Ga2AlPSb2 (space group Imm2, No. 44), same cell size and shape as Ga2AlPAs2; MGGAC; calculated bandgap energy: 1.0 eV
ZnCd2HgS3Se (space group Pm, No. 6); r²SCAN+SOC; average electron effective mass: 0.11 m₀
ZrCoNiSi2 (space group I-4m2, No. 119), uniaxially strained by -1% along [001]; r²SCAN; net magnetic moment μ: 0.3 μB per atom
ScCu2NiB (space group P4/mmm, No. 123); HSE06; density of states within about 0.2 eV of the Fermi energy: 0.330 states/eV per atom
Lu2Hf2O7 (space group C2/m), on the lattice of La2Hf2O7; HSE06; calculated bandgap energy: 5.3 eV
LaCuSnS3 (space group P21/m, No. 11), under biaxial strain of -1% in the (001) plane; GGA-PBEsol; calculated bandgap energy: 1.2 eV
YZrTi2P2 (space group I4mm), on the lattice of ScZrTi2P2; GGA-PBEsol; density of states within about 0.2 eV of the Fermi energy: 0.698 states/eV per atom
ZnV2O6 (space group Amm2, No. 38), at 2 GPa; HSE06; calculated direct gap Eg,dir: 3.301 eV [measured: ZnV2O6 (C2/m) at ambient pressure: smallest direct gap = 2.6 eV (powder, diffuse reflectance)]